Formula; Space group; System; Functional; Remark; Result; expt.
C49 HfGe2; -; +1.5% shear strain between [010] and [001]; SevenNet-0 (machine-learned potential); -; "elastic strain energy 0.379 meV per atom; shear stress τ 0.450 GPa"; -
MnB4; Immm; no spin; DFT (LDA); -; "near-Fermi-level density of states (DOS, window half-width ≈ 0.4 eV) 0.296 states/eV per atom; ΔE vs. FM start 17.50 meV per Mn atom"; -
LiNbO3-type ZnGeO3; R3c; -; PET-MAD-S 1.6 (machine-learned potential); -; mean atomic volume 9.5 Å³/atom; -
Ge2NbSbTe5; P3m1; -; rev-vdW-DF2; -; E_f -0.09 eV per atom; -
HfTiSe4; P-4m2; -; PW91; doubtful: it includes the strain energy of another functional's geometry; E_f -0.90 eV per atom; -
chalcopyrite AgInSe2; I-42d; -; DFT-r2SCAN; -; "density 5.629 g/cm3; mean nearest-neighbor separation 2.621 angstrom; lattice parameter a 6.148 angstrom; c-axis lattice parameter 11.88 angstrom; mean distance between the indium site and the 4 closest atoms 2.610 angstrom"; density 5.81 g/cm³ (chalcopyrite, X-ray), a = 6.101, c = 11.691 Å (chalcopyrite, 301 K, X-ray powder diffraction)
delafossite CuInO2; R-3m; -2% uniaxial strain along [0001]; DFT-PBE; without LO-TO splitting; highest phonon wavenumber at q = 0 (without LO–TO splitting) 647 1/cm; unstrained CuInO2 (3-layer polytype, R-3m): highest zone-centre phonon 678 cm⁻¹ (powder, Raman)
4H-Ag; P63/mmc; -0.75% uniaxial strain along [1-100]; DFT-PBEsol; -; "lattice parameter a 2.858 angstrom; c-axis lattice parameter 9.350 angstrom; density 10.78 g/cm3; mean nearest-neighbor separation 2.858 angstrom; distance from silver to the closest atom in its first coordination shell 2.858 angstrom; longest Ag bond length in the first coordination shell 2.881 angstrom"; "unstrained Ag (Fm-3m): density 10.5 g/cm³ (pure); unstrained Ag (P63/mmc): a = 2.886, c = 10 Å (diffraction)"
ZrTi4N5; I4/m; -1.5% uniaxial strain along [100]; MACE-MPA-0 (machine-learned potential); -; "elastic strain energy 2.946 meV per atom; uniaxial tensile stress (negative in compression) -6.296 GPa"; -
CsSrCl3; P1; +0.75% shear strain between [100] and [010]; DFT-PBE; -; "mean nearest-neighbor separation 3.072 angstrom; distance from chlorine to the closest atom in its first coordination shell 2.854 angstrom; longest Cl bond length in the first coordination shell 2.860 angstrom"; -
Nb4N2O; P-6m2; -; WC; -; near-Fermi-level density of states (DOS, window half-width ≈ 0.2 eV) 0.549 states/eV per atom; -
Ga3AlP3As; Amm2; -1.2% uniaxial strain along [100]; PET-OMAD-S+D3(BJ) (machine-learned potential); -; mean atomic volume 20.1 Å³/atom; -
ZrSi2O6; C222; on the lattice of GeSi2O6; DFT-PBEsol; -; hole effective mass m_h* harmonically averaged over directions 2.224 mₑ; -
La2RuAlO6; P4/mmm; -; PET-OMAD-S (machine-learned potential); -; mean atomic volume 11.6 Å³/atom; -
HfTiB2; Pmc21; -; revPBE; -; mean atomic volume 12.1 Å³/atom; -
Mg3Cd3SeTe5; P3m1; +1.5% shear strain between [11-20] and [1-100]; DFT-PBE; -; calculated bandgap 1.12 eV; -
ZrTiN2; R-3m; -; DFT-r2SCAN; -; "near-Fermi-level density of states (DOS, window half-width ≈ 0.2 eV) 0.393 states/eV per atom; average Fermi velocity 6.832 10⁵ m/s"; -
TaMo2CN2; P-6m2; on the lattice of TaNb2CN2; DFT-PBEsol; -; "mean nearest-neighbor separation 2.223 angstrom; mean distance between the molybdenum site and the 6 closest atoms 2.222 angstrom"; -
GeBiSb3S7; P3m1; at 1 GPa; rVV10; -; "lattice parameter a 3.964 angstrom; c-axis lattice parameter 21.37 angstrom; density 4.976 g/cm3; mean nearest-neighbor separation 2.741 angstrom; distance from antimony to the closest atom in its first coordination shell 2.697 angstrom; longest Sb bond length in the first coordination shell 2.943 angstrom"; -
Sr2RuSnO6; C2/m; -; DFT-PBEsol; -; mean atomic volume 12.7 Å³/atom; -
W2IrPt; Pmm2; -; DFT-PBE; -; "lattice parameter a 2.775 angstrom; lattice parameter b 4.493 angstrom; c-axis lattice parameter 4.918 angstrom; density 20.45 g/cm3; mean nearest-neighbor separation 2.756 angstrom"; -
AgCrTe2; P-3m1; -; vdW-DF-cx; -; "near-Fermi-level density of states (DOS, window half-width ≈ 0.2 eV) 0.290 states/eV per atom; average Fermi velocity 4.107 10⁵ m/s; spin polarization near the Fermi level 62.43 %; maximum local spin moment 3.129 μ_B"; -
Se3Cl2; P21/c; +1.2% uniaxial strain along [100]; r2SCAN+D3(BJ); -; "lattice parameter a 7.048 angstrom; lattice parameter b 7.942 angstrom; c-axis lattice parameter 10.86 angstrom; density 3.876 g/cm3; mean nearest-neighbor separation 2.302 angstrom; distance from selenium to the closest atom in its first coordination shell 2.221 angstrom"; -
In5GaP6; P3m1; -; PBE+D3; doubtful: it includes the strain energy of another functional's geometry; E_f -0.26 eV per atom; -
Co5Ag6Cu; P3m1; -1.2% biaxial strain in the (10-10) plane; EAM (force field); -; mean atomic volume 14.2 Å³/atom; -
Cs2PtC2; P-3m1; -; GW (G₀W₀@PBEsol); -; calculated lowest direct band-gap energy E_dir 1.803 eV; -
Ru2NiGe2Si; P3m1; -; MACE-MPA-0 (machine-learned potential); without LO-TO splitting; highest phonon wavenumber at q = 0 (without LO–TO splitting) 216 1/cm; -
TaWS2Se2; P-6m2; -; r2SCAN+D3(BJ); -; near-Fermi-level density of states (DOS, window half-width ≈ 0.2 eV) 0.415 states/eV per atom; -
MgAl2CSi; P3m1; at 3 GPa; PET-MAD-S 1.6 (machine-learned potential); -; mean atomic volume 14.7 Å³/atom; -
SnO; Pmn21; -1% biaxial strain in the (010) plane; r2SCAN+rVV10; -; mean atomic volume 18.7 Å³/atom; unstrained SnO (P4/nmm): volume 18.13 Å³/atom (296 K, diffraction)
ZrSe2; P42/nmc; -; DFT (LDA); -; calculated bandgap 0.39 eV; ZrSe2 (1T, P-3m1): band gap 1.1 eV
FeNiSi2O6; R-3; +2% biaxial strain in the (0001) plane, other dimensions held; DFT-PBE; doubtful; elastic strain energy 8.085 meV per atom; -